DD-r²SCANH run on α-lithia finished: calculated largest energy gap near the Fermi level = 8.828 eV, calculated energy gap between occupied and unoccupied states = 8.828 eV [measured: band gap 8.0 eV (single crystal)]
HSE run on orthorhombic TiGe3O8 [#47], aluminum incorporated on the germanium sublattice (site 2 of 3), 1/9 substitution finished: calculated largest energy gap near the Fermi level = 2.852 eV, calculated energy gap between occupied and unoccupied states = 0.000 eV
HSE03 run on trigonal InAl3As3Sb [#156], neutral antisite arsenic on the antimony sublattice, calculated in a cell of 32 atoms finished: calculated largest energy gap near the Fermi level = 1.071 eV, calculated energy gap between occupied and unoccupied states = 1.071 eV
HSE run on Cs5F4Cl [C2/m], neutral F vacancy (site 1 of 2), 30-atom cell finished: calculated largest energy gap near the Fermi level = 5.141 eV, calculated energy gap between occupied and unoccupied states = 0.558 eV, cell spin magnetic moment = 1 Bohr magnetons, maximum site-projected spin moment = 0.018 Bohr magnetons
GGA-PBEsol run on hexagonal La3CuGeS7 [#173], chlorine incorporated on the sulfur sublattice (site 2 of 3), 1/14 substitution finished: calculated largest energy gap near the Fermi level = 1.423 eV, calculated energy gap between occupied and unoccupied states = 0.000 eV [measured: undoped La3CuGeS7 (hexagonal, P63): band gap 2.57 eV (approximate)]
ωB97X run on orthorhombic FrTl2F7 [#65], neutral hydrogen interstitial, calculated in a cell of 30 atoms finished: calculated largest energy gap near the Fermi level = 7.187 eV, calculated energy gap between occupied and unoccupied states = 7.187 eV, cell spin magnetic moment = 1 Bohr magnetons
N12-SX run on monoclinic Na2Li2ZrO4 [#12] finished: calculated largest energy gap near the Fermi level = 5.176 eV, calculated energy gap between occupied and unoccupied states = 5.176 eV
HSE run on orthorhombic zinc metasilicate [#72], copper incorporated on the silicon sublattice, 1/8 substitution finished: calculated largest energy gap near the Fermi level = 2.718 eV, calculated energy gap between occupied and unoccupied states = 1.173 eV, cell spin magnetic moment = 1 Bohr magnetons, maximum site-projected spin moment = 0.360 Bohr magnetons
GGA-PBEsol run on orthorhombic strontium stannate [#20], neutral vacancy on the oxygen sublattice (site 2 of 4), calculated in a cell of 40 atoms (remark: doubtful) finished: calculated largest energy gap near the Fermi level = 0.609 eV [measured: undoped SrSnO3 (Pnma): band gap 4.0 eV (approximate value)]
r²SCANh run on monoclinic KBi2NbO6 [#15] finished: calculated largest energy gap near the Fermi level = 3.406 eV, calculated energy gap between occupied and unoccupied states = 3.406 eV
r²SCAN+rVV10 run on post-perovskite magnesium metagermanate finished: calculated largest energy gap near the Fermi level = 3.719 eV, calculated energy gap between occupied and unoccupied states = 3.719 eV [measured: MgGeO3 (Pbca): optical gap 5.68 eV (polycrystal, 295 K, diffuse reflectance)]
HSE run on hexagonal KCuTe [#194] finished: calculated largest energy gap near the Fermi level = 1.679 eV, calculated energy gap between occupied and unoccupied states = 1.679 eV